Calculated properties

crystal	space group	experimental value	functional	bulk elastic modulus [GPa]
orthorhombic O₁₀P₂SrV₂	#43	-	r²SCAN+U	117
orthorhombic ordered Sn₀.₅Ge₀.₅Se	#26	-	r²SCAN+rVV10	30
tetragonal Ga₃MoRu₄	#139	-	r²SCAN	249
hexagonal Hf₂N₃Ti	#194	-	r²SCAN	269
orthorhombic Ca₃PtSr	#65	-	r²SCAN	24
rhombohedral Al₃O₆V	#146	-	r²SCAN+U	246
orthorhombic Cu₃Ga₈Mg₃	#71	-	r²SCAN	78
β-NaFeO2-type GeN₂Zn	-	-	r²SCAN	186
Fe2Co3Si	P-3m1	-	r²SCAN	213
tetragonal AlNaS₂	#122	-	r²SCAN	39
antiperovskite Mg₃NP	-	-	r²SCAN	100
diaspore (AlHO₂)	-	bulk modulus 145.3 GPa (ultrasonics by Haussühl)	r²SCAN+rVV10	160
CuFeO3	P212121	-	r²SCAN+U+rVV10	128
tetragonal Ga₂IrO₆	#136	-	r²SCAN	229
Tl2S3	Cc	-	r²SCAN+rVV10	26
trigonal NaO₉Sr₂Ta₃	#164	-	r²SCAN	205
tetragonal Li₂SiSrTe₄	#121	-	r²SCAN	29
tetragonal BaLa₂N₆Ta₂	#139	-	r²SCAN	135
rhombohedral Ag₃K₂P₂Rb	#166	-	r²SCAN+rVV10	31
tetragonal AuMoTi₂	#123	-	r²SCAN	170
tetragonal Be₃Te₄Zn	#121	-	r²SCAN+rVV10	59
Mo4Co2C	Fd-3m	-	r²SCAN	285
hexagonal FeGe	P6/mmm	bulk modulus 135 GPa (hexagonal kagome parent cell, single crystal, high-pressure single-crystal XRD)	r²SCAN	116
orthorhombic BaMg₂O₃	#36	-	r²SCAN	94
orthorhombic Br₅LaTl₂	#62	-	r²SCAN	20
monoclinic BF₅Mg	#15	-	r²SCAN	34
Li2SrSnTe4	I-42m	-	r²SCAN+rVV10	28
orthorhombic O₅Sc₂Sr₂	#46	-	r²SCAN	115
tetragonal BaCuFS	#129	-	r²SCAN	67
triclinic Mn₃Na₂O₇	#2	-	r²SCAN+U	92
Fe5Co4Ge	R-3m	-	r²SCAN	207
tetragonal Ca₂Na₂O₁₀Ta₃	#139	-	r²SCAN	132